{"compound": "HfZr2N4", "space_group": "Pnma", "method": "a search for surface states (r²SCAN)", "remark": "may differ on a face or cut of like energy", "calculated total in-gap energy width of surface states [eV]": 0.00, "calculated extent of occupied surface states into the band gap [eV]": 0.00, "calculated band gap narrowing due to unoccupied surface states [eV]": 0.00}
{"compound": "Ca2ZnGa3", "space_group": "Cm", "system": "(11-2) facet", "method": "r2SCAN meta-GGA", "specific surface energy [J m-2]": 0.88}
{"compound": "BaZn2O3", "space_group": "Cmcm", "system": "(100) facet", "method": "r2SCAN meta-GGA", "specific surface energy [J m-2]": 0.89}
{"compound": "Ti3C", "space_group": "Immm", "system": "dilute limit of Mo doping", "method": "r2SCAN meta-GGA", "solution enthalpy ΔH_sol of molybdenum [eV]": 0.47, "molybdenum solution energy E_sol at saturation [eV]": 0.73, "change in supercell volume due to one Mo atom [Å³]": -2.5}
{"compound": "TiNiAs2", "space_group": "P-3m1", "method": "r2SCAN meta-GGA", "calculated energy band gap [eV]": 0.00}
{"compound": "ordered CdTe0.25Se0.75", "space_group": "Pmm2", "method": "HSE06 hybrid DFT", "heat of formation [eV/atom]": -0.71}
{"compound": "Zr3GeO", "space_group": "Cmcm", "method": "r2SCAN meta-GGA", "elongation of the equilibrium crystal habit": 1.24, "ECS flatness": 1.03, "percentage area of the main crystallographic form in the equilibrium habit [%]": 41, "mean surface energy of the equilibrium morphology [J m-2]": 1.661, "E_f of a 5 nm nanoparticle [eV/atom]": -1.394, "equilibrium morphology sphericity": 0.93}
{"compound": "Ag2SnSeS2", "space_group": "Cmc21", "method": "DD-RSH-CAM with spin-orbit coupling", "calculated energy band gap [eV]": 1.34}
{"compound": "TiTa4Nb4", "space_group": "I4/mmm", "method": "r2SCAN meta-GGA", "net magnetic moment μ [μ_B/atom]": 0.00}
{"compound": "LaPdSb", "space_group": "P63/mmc", "method": "r²SCAN+rVV10", "volume [A^3/atom]": 25.2}
{"compound": "ordered Hf0.75Zr0.25O2", "space_group": "P1", "system": "(10-1) facet", "method": "r²SCAN+rVV10", "electron affinity at the semilocal level [eV]": 1.67, "ionization potential (semilocal DFT) [eV]": 6.33}
{"compound": "Ti2V3C4", "space_group": "C2/m", "system": "(31-2) facet", "method": "r2SCAN meta-GGA", "vacuum work function [eV]": 4.03}
{"compound": "ZrTi2N", "space_group": "Cmmm", "system": "(100) facet", "method": "r2SCAN meta-GGA", "adsorption energy of the undissociated H2O molecule with the r²SCAN meta-GGA [eV]": -0.90}
{"compound": "ZnAl4As4Se", "space_group": "R3m", "system": "(11-20) facet", "method": "r²SCAN+rVV10", "E_vac − E_VBM [eV]": 5.62}
{"compound": "LaAgTiO4", "space_group": "P4/nmm", "method": "r²SCAN+rVV10", "volume [A^3/atom]": 13.2, "experiment": "volume 13.31 Å³/atom (diffraction)"}
{"compound": "Sc2AlSi2", "space_group": "P4/mbm", "method": "r2SCAN meta-GGA", "modulus of rigidity (G) [GPa]": 80, "Young's modulus [GPa]": 193}
{"compound": "Hf6N", "space_group": "P-31c", "system": "(0001) facet", "method": "r2SCAN meta-GGA", "vacuum work function [eV]": 4.46}
{"compound": "Ca4(CN2)N2", "space_group": "Pnma", "method": "r²SCAN+rVV10", "heat of formation [eV/atom]": -1.06}
{"compound": "YRh2", "space_group": "Fd-3m", "method": "r2SCAN meta-GGA", "modulus of rigidity (G) [GPa]": 67, "Young's modulus [GPa]": 176}
{"compound": "Ti4Fe4Si7", "space_group": "I4/mmm", "method": "r2SCAN meta-GGA", "mean formation energy of a set of vacancies [eV]": 1.56}
{"compound": "CaHfN2", "space_group": "R-3m", "system": "(10-14) facet", "method": "band alignment in G0W0 (on r²SCAN's bands)", "G₀W₀ ionization energy (IE) of the lowest-energy facet [eV]": 4.21}
{"compound": "Ta6NbW3", "space_group": "P4/mmm", "system": "(105) surface", "method": "r2SCAN meta-GGA", "specific surface energy [J m-2]": 2.81}
{"compound": "LiCrSi2O6 pyroxene", "space_group": "C2/c", "method": "r²SCAN+U", "calculated direct gap Eg^dir [eV]": 3.71}
{"compound": "InTi4Se8", "space_group": "R-3m", "system": "neutral In monovacancy, In-rich", "method": "r²SCAN+rVV10", "E_form [eV]": 0.44}
{"compound": "Al5Sb3Te3", "space_group": "Cm", "method": "HSE06 hybrid DFT", "calculated direct gap Eg^dir [eV]": 1.79, "calculated fundamental gap including spin–orbit effects [eV]": 1.58}
{"compound": "La18Mn8ZnSb36", "space_group": "C2", "method": "r2SCAN meta-GGA", "ρ [g/cm³]": 6.60, "E_compound − E_competing phases [meV/atom]": 28, "E_coh per atom [eV/atom]": 3.93, "DOS at EF [per eV per atom]": 0.25}
{"compound": "FePd5", "space_group": "Cmmm", "system": "(100) facet", "method": "r2SCAN meta-GGA", "vacuum work function [eV]": 4.81}
{"compound": "GdNiO3", "space_group": "Pnma", "method": "r2SCAN meta-GGA", "elongation of the equilibrium crystal habit": 1.05, "ECS flatness": 1, "percentage area of the main crystallographic form in the equilibrium habit [%]": 62, "mean surface energy of the equilibrium morphology [J m-2]": 1.44, "E_f of a 5 nm nanoparticle [eV/atom]": -2.337, "equilibrium morphology sphericity": 0.93}
{"compound": "zinc-blende GeC", "space_group": "F-43m", "method": "r2SCAN meta-GGA", "bulk modulus K [GPa]": 190}
{"compound": "Sr5Rh14B10", "space_group": "Fmmm", "method": "r2SCAN meta-GGA", "volume [A^3/atom]": 13.8, "experiment": "volume 13.74 Å³/atom (diffraction)"}
{"compound": "Hf3Al4C6", "space_group": "R-3m", "method": "HSE06 hybrid DFT", "calculated energy band gap [eV]": 0.00}
{"compound": "Zr4C2O", "space_group": "C2/m", "method": "r2SCAN meta-GGA", "modulus of rigidity (G) [GPa]": 108, "Young's modulus [GPa]": 268}